First-principles data

Sn2As2Te5 in P-3m1 by rVV10 (remark: without LO-TO splitting) → top optical phonon 164 cm-1
CoHfNiSi3 in R3m, +1% biaxial strain in the (0001) plane, other dimensions held by PBEsol (remark: without LO-TO splitting) → top optical phonon 335 cm-1
ordered AlP0.25Sb0.75 in R3m by PET-OMAD-S (machine-learned potential) (remark: without LO-TO splitting) → top optical phonon 409 cm-1
Au6InSn in Fm-3m by PBEsol (remark: without LO-TO splitting) → top optical phonon 141 cm-1
AsAuKRb in P21/m, on the lattice of RbKAgAs by r2SCAN (remark: without LO-TO splitting) → top optical phonon 203 cm-1
CaPt2TiY in I-4m2 by PBEsol (remark: without LO-TO splitting) → top optical phonon 245 cm-1
BiGaMg2O6 in R3, -3% biaxial strain in the (10-10) plane by PBEsol (remark: without LO-TO splitting) → top optical phonon 651 cm-1
chalcopyrite copper gallium disulfide, -1.5% biaxial strain in the (001) plane by r2SCAN (remark: without LO-TO splitting) → top optical phonon 368 cm-1; vs lab value: unstrained CuGaS2 (chalcopyrite, I-42d): highest zone-centre phonon 372 cm⁻¹ (Raman spectroscopy)
Ni3Rh2 in Immm, -0.5% biaxial strain in the (100) plane by r2SCAN (remark: without LO-TO splitting) → top optical phonon 249 cm-1
chalcopyrite silver indium telluride, +2.25% uniaxial strain along [110], other dimensions held by HSE06 (remark: without LO-TO splitting) → top optical phonon 161 cm-1; vs lab value: unstrained AgInTe2 (I-42d): highest zone-centre phonon 168 cm⁻¹ (far-infrared reflectivity)
Sr2CuO3 in Immm by r2SCAN (remark: without LO-TO splitting) → top optical phonon 528 cm-1
As3Ga6P2Sb in P-4m2, on the lattice of In6P2As3Sb by GFN1-xTB (tight binding) (remark: without LO-TO splitting) → top optical phonon 258 cm-1
CaHg2Zn2Te5 in R3m by r2SCAN (remark: without LO-TO splitting) → top optical phonon 230 cm-1
MgCu2SiS2Se2 in Fmm2 by SevenNet-0 (machine-learned potential) (remark: without LO-TO splitting) → top optical phonon 419 cm-1
C2Ta2WZr in P3m1 by PBEsol (remark: without LO-TO splitting) → top optical phonon 660 cm-1
RbSbZn in P-6m2 by PBEsol (remark: without LO-TO splitting) → top optical phonon 208 cm-1
In6O12Sr4Te in I-43m by MACE-MPA-0 (machine-learned potential) (remark: without LO-TO splitting) → top optical phonon 611 cm-1
LuNO2Ti in I212121 by PBEsol (remark: without LO-TO splitting) → top optical phonon 869 cm-1
GeNb2O8Sr in C2/m, -3% biaxial strain in the (001) plane, other dimensions held by PBEsol (remark: without LO-TO splitting) → top optical phonon 898 cm-1
As2B4PSb in Pmm2 by PET-MAD-S 1.6 (machine-learned potential) (remark: without LO-TO splitting) → top optical phonon 743 cm-1
ordered In0.8Ga0.2P0.6As0.4 in R3m by r2SCAN (remark: without LO-TO splitting) → top optical phonon 336 cm-1
ordered Ga0.25Al0.75As0.75Sb0.25 in P3m1, +1.2% biaxial strain in the (0001) plane by PET-MAD-S 1.6 (machine-learned potential) (remark: without LO-TO splitting) → top optical phonon 370 cm-1
Al2RhRu2Ti in Cmmm by PBEsol (remark: without LO-TO splitting) → top optical phonon 350 cm-1
Lu3O4ScSe3 in Amm2, on the lattice of Lu3ScS3O4 by PBEsol (remark: without LO-TO splitting) → top optical phonon 574 cm-1